First-principles data

Calculations on InGaPAs (Pm) with GGA-PBEsol yield a mass density of 5.046 g/cm³, a mean nearest-neighbor separation of 2.434 angstrom, a length of lattice vector a of 6.685 angstrom, a b-axis lattice constant of 4.053 angstrom, a c-axis lattice parameter of 7.055 angstrom and an angle β between the conventional lattice vectors a and c of 90.22 degrees. With HSE06@PBE, we obtain for the (110) face of rutile-type silicon(IV) oxide (5.9 Å film) a calculated direct band gap of 6.003 eV. In experiments on bulk SiO2 (P42/mnm), the optical gap is 8.75 eV (single crystal, 290 K, optical absorption threshold). Calculations on mercury-site copper (site 1 of 2) in CdHg4Te5 (F222) (1 in 12) with PET-OMat-S+D3(BJ) (machine-learned potential) yield a ΔE_sub of 0.38 eV. With Stillinger-Weber (force field), we obtain for Zn2Hg2S2TeSe (Pm) a volume of 25.3 Å^3/atom. With AM05, we obtain for a neutral native arsenic interstitial in Al4P3As (Cm) (48-atom cell, from the pure elements) (remark: doubtful: it includes the strain energy of another functional's geometry) a formation energy E_f of 3.34 eV. With PBEsol+D3(BJ), we obtain for SnSiO4 (Cmmm) a volume of 9.8 Å^3/atom. With PET-OMAD-S (machine-learned potential), we obtain for a neutral nitrogen interstitial defect in tetragonal tungsten silicide (I4/mmm) (27-atom cell, Si-rich) a formation energy E_f of 2.61 eV. Calculations on a (111) slab of Rb2S (dirubidium sulfide) (about 9 Å thick, with K for the outermost Rb) with PBEsol+SOC yield a conduction band minimum below the vacuum level of 1.44 eV. Calculations on the (001) face of InSb (indium monoantimonide) (Pa-3) (11.9 Å film) with r²SCAN yield a conduction band minimum below the vacuum level of 4.17 eV. As measured, InSb (zincblende, F-43m) has an electron affinity of 4.6 eV (300 K). Calculations on GeSi3C3Sn (R3m) with GGA-PBEsol yield a heat of formation of 0.30 eV/atom. Calculations on the (100) face of t-hafnium dioxide (7.1 Å film) with HSE06@PBE yield a calculated direct band gap of 5.592 eV. Measurements on bulk HfO2 (monoclinic, P21/c) find a smallest direct gap of 5.61 eV (powder, 300 K, diffuse reflectance). Calculations on the (11-20) face of SnP (tin monophosphide) (P-3m1) (4.2 Å film) with LDA yield a work function Φ of 4.67 eV. Calculations on a free-standing 2D crystal of NbSSe (R3m) (2 layers) with GGA-PBE yield a calculated Eg of 0.00 eV. Calculations on the (110) face of L10 NiFe (P4/mmm) (7.0 Å film) with r²SCAN (remark: doubtful: it includes the strain energy of another functional's geometry) yield a surface energy σ of 2.60 J/m². Calculations on the (110) surface of MgTaN2 (P4/mmm) (10.9 Å film) with r²SCAN yield a calculated Eg of 0.00 eV. With GGA-PBEsol, we obtain for B2NP (R3m) a heat of formation of -0.35 eV/atom.